DFT results

The point defect Cu_i in tetragonal PbSnTe2 in P4/mmm, No. 123 was studied in the study of a defect (r2SCAN+rVV10, against HSE06's band edges), where its E_f(defect) at E_F = (E_V + E_C)/2 for the most favorable chemical potentials equals 1.06 eV and its interstitial E_f at E_F = E_g/2 (elemental chemical potential) equals 1.06 eV.
zircon-type O4ScV was studied in TASK, where its calculated bandgap equals 3.45 eV. In experiments on O4ScV (I41/amd), the optical gap is 3.49 eV (77 K, lowest band of the luminescence excitation spectrum).
Eu4Bi2O in I4/mmm was studied in r2SCAN, where its volume per atom equals 29.6 Å^3/atom.
The point defect Br_i in monoclinic Ba6Ge2O in P2_1/c, No. 14 was studied in the study of a defect (r2SCAN, against HSE06's band edges), where its E_f(defect) at E_F = (E_V + E_C)/2 for the most favorable chemical potentials equals 0.41 eV and its interstitial E_f at E_F = E_g/2 (elemental chemical potential) equals -3.58 eV.
Within r2SCAN, tetragonal CrNbO4 in I4_1md, No. 109 is found to have a calculated smallest direct gap of 1.90 eV. Experimentally, CrNbO4 (alloy, P42/mnm) has a band gap of 2.39 eV (UV-vis diffuse reflectance).
trigonal ordered Rb1.5Na0.5WO4 in P-3m1, No. 164 was studied in r2SCAN+rVV10, where its shear modulus equals 18 GPa and its Young's modulus equals 47 GPa.
Within r2SCAN, monoclinic Ca5CdO6 in C2/m, No. 12 is found to have a volume per atom of 13.6 Å^3/atom.
The (100) surface of Ca3TlN in Pm-3m was studied in r2SCAN, where its γ_surf equals 0.67 J/m^2.
Sb3O2F5 in P2/c was studied in r2SCAN+rVV10, where its volume per atom equals 16.3 Å^3/atom. In experiments on Sb3O2F5 (P2/c), the volume is 16.76 Å³/atom (diffraction).
Within r2SCAN, the (10-11) surface of Ta2FeAl3 in P63/mmc is found to have a γ_surf of 2.36 J/m^2.
rhombohedral Ge2K6Pd in R-3m, No. 166 was studied in r2SCAN, where its density ρ equals 2.52 g/cm3, its energy relative to the most stable decomposition products equals 122 meV/atom, its crystal binding energy relative to isolated atoms equals 1.96 eV/atom and its density of states at the Fermi level equals 0.31 per eV per atom.
tetragonal CuF4Li in I4/mcm, No. 140 was studied in r2SCAN+U, where its calculated smallest direct gap equals 2.01 eV.
Within r2SCAN, Co3Ru in Pm-3m is found to have a magnetic moment of 1.80 μ_B/atom.
Within r2SCAN+rVV10, AuAlSe2 in P42/m is found to have a shear modulus of 9 GPa and a Young's modulus of 23 GPa.
Within RPBE, inverse perovskite Ca3OPb (1 1 0) is found to have an adsorption energy of intact CO (RPBE) of -0.70 eV.
orthorhombic IrNaO4Y in Amm2, No. 38 was studied in r2SCAN (remark: the magnetic order is undecided), where its magnetic moment equals 0.03 μ_B/atom.